DFT results

hexagonal Co3SiZr2 (P63/mmc, #194) by DFT (r2SCAN) -> bulk modulus 195 GPa
tetragonal Cl3FeOZn (P-4m2, #115) by r2SCAN+U+rVV10 -> formation energy -1.34 eV/atom
rhombohedral lanthanum aluminium oxide by DFT (r2SCAN) -> density 6.51 g/cm³, cohesive energy 6.83 eV/atom; vs measured: density = 6.532 g/cm³ (perovskite, from unit-cell volume)
RbAuTe (P63/mmc) by HSEsol -> volume 32.7 Å³/atom; vs measured: volume = 32.81 Å³/atom (diffraction)
BiPt3Se5 (P31c) by DFT-PBEsol -> share of Se p in the states at the Fermi level 62 %
cubic Hg2Na2Te3 (I213, #199) by HSE06+D3 -> formation energy -0.41 eV/atom
monoclinic silver indium disulfide (Cm, #8) by DFT-PBE -> density 2.32 g/cm³, energy above competing phases 110 meV/atom, cohesive energy 3.07 eV/atom; vs measured: AgInS2 (chalcopyrite, I-42d): density = 5 g/cm³ (X-ray)
cubic FeNi2Se4 (Fd-3m, #227) by DFT (r2SCAN) -> net magnetic moment 0.24 μB/atom